Computed values

As measured, unstrained CdZnSe2 (alloy, F-43m) has a band gap of 2.1 eV (experimental value quoted from Adachi's 2009 compilation). DFT (LDA) gives CdZnSe2 (space group P3m1) (uniaxial strain ε = -3% along [1-100]) a theoretical direct band gap of 0.403 eV.
Experimentally, unstrained MoTe2 (P63/mmc) has a smallest direct gap of 1.03 eV (room-temperature photoluminescence). HSE06@PBE gives 2H-MoTe2 (uniaxial strain ε = +1.2% along [1-100]) a theoretical direct band gap of 1.349 eV.
DFT-HSE06 gives a nanosheet of Ge2SbScSe5 a theoretical direct band gap of 0.957 eV.
DFT-PBE gives KCu2VSe4 (space group Ama2) ((100) biaxial strain, ε = -1%) a theoretical direct band gap of 0.910 eV.